{"compound": "AuRb3CsI2Cl", "space_group": "Pm, No. 6", "method": "HSE06", "calculated band gap E_g [eV]": 3.96}
{"compound": "CaAg4As2", "space_group": "R-3m, No. 166", "method": "PBEsol", "calculated band gap E_g [eV]": 0.00}
{"compound": "hexagonal CrSi2", "system": "uniaxial strain ε = -2.4% along [0001]", "method": "MS1", "calculated band gap E_g [eV]": 0.83, "experiment": "unstrained CrSi2 (P6222): band gap = 0.3 eV (approximate)"}
{"compound": "MgLiBN2", "space_group": "I-4m2, No. 119", "method": "HSE06", "calculated band gap E_g [eV]": 3.86}
{"compound": "zircon-type VLuO4", "space_group": "I41/amd, No. 141", "method": "HSE06", "calculated band gap E_g [eV]": 4.48, "experiment": "optical gap = 3.76 eV (at an unstated temperature, by optical absorption, on a single crystal)"}
{"compound": "GeS2", "space_group": "I-42d, No. 122", "system": "under biaxial strain of +1.2% in the (110) plane", "method": "rev-vdW-DF2", "remark": "doubtful: it relaxed to a cell whose proportions differ from the given one's by over 8%", "calculated band gap E_g [eV]": 2.15, "experiment": "unstrained GeS2 (amorphous): optical gap = 3.07 eV (298 K, Tauc gap)"}
{"compound": "Ga2Rb2SiGe", "space_group": "P-6m2, No. 187", "method": "SCAN", "calculated band gap E_g [eV]": 0.22}
{"compound": "AlIn4P3Sb2", "space_group": "Imm2, No. 44", "method": "HSE06", "calculated band gap E_g [eV]": 0.72}
{"compound": "PtNaRbC2", "space_group": "P3m1, No. 156", "method": "TM", "calculated band gap E_g [eV]": 0.62}
{"compound": "PtTiSe3Te", "space_group": "P3m1, No. 156", "system": "cell parameters taken from HfPtSe3Te", "method": "HSE06+D3(BJ)", "calculated band gap E_g [eV]": 0.00}
{"compound": "Ag4LiH5", "space_group": "I4/m, No. 87", "system": "cell parameters taken from LiAg4F5", "method": "HSE06", "remark": "doubtful: this method may have relaxed the cell to another structure than the given one", "calculated band gap E_g [eV]": 1.21}
{"compound": "Sr2Sb2O5", "space_group": "C2/m", "method": "r2SCAN", "calculated band gap E_g [eV]": 1.73}
{"compound": "NiZrSi", "space_group": "Imma, No. 74", "method": "r2SCAN", "calculated band gap E_g [eV]": 0.00}
{"compound": "BaAg2SnS3Se", "space_group": "P1", "method": "mBJ", "calculated band gap E_g [eV]": 1.21}
{"compound": "In2Mg6Eu", "space_group": "P4/mmm, No. 123", "method": "HSE06", "calculated band gap E_g [eV]": 0.00}
{"compound": "Ca4AsPO", "space_group": "I4mm, No. 107", "method": "MS2", "calculated band gap E_g [eV]": 1.63}